{"formula": "Rh3TiTe6", "sg": "C2/m", "xc": "r2SCAN+rVV10", "volume [Å^3/atom]": 23.6}
{"formula": "AuRbB₄N₄", "sg": "No. 25", "xc": "r2SCAN+rVV10", "volume [Å^3/atom]": 14.4}
{"formula": "GaCu", "sg": "No. 123", "xc": "DFT-r2SCAN", "volume [Å^3/atom]": 13.4}
{"formula": "Rh8PtAu", "sg": "P4/mmm", "xc": "DFT-r2SCAN", "volume [Å^3/atom]": 14.3}
{"formula": "Ni₅Mg₂B₂", "sg": "No. 166", "xc": "DFT-r2SCAN", "volume [Å^3/atom]": 11.1}
{"formula": "Sr2Ca9O11", "sg": "P-1", "xc": "DFT-r2SCAN", "volume [Å^3/atom]": 14.4}
{"formula": "SmF3", "sg": "Pnma", "xc": "DFT-r2SCAN", "volume [Å^3/atom]": 12.8, "expt.": "volume 13.00 Å³/atom (diffraction)"}
{"formula": "WOS₂", "sg": "No. 20", "xc": "r2SCAN+D4", "volume [Å^3/atom]": 22.6}
{"formula": "Ti₃BaS₆", "sg": "No. 162", "xc": "DFT-PBE", "volume [Å^3/atom]": 23.8}
{"formula": "NbAuS₂", "sg": "No. 187", "xc": "DFT-PBE", "volume [Å^3/atom]": 19.0}
{"formula": "PbS2", "sg": "I4/mcm", "xc": "r2SCAN+rVV10", "volume [Å^3/atom]": 23.4}
{"formula": "cubic spinel Zn₂GeO₄", "sg": "No. 227", "xc": "DFT-r2SCAN", "volume [Å^3/atom]": 10.3, "expt.": "Zn2GeO4 (R-3): volume 13.41 Å³/atom (diffraction)"}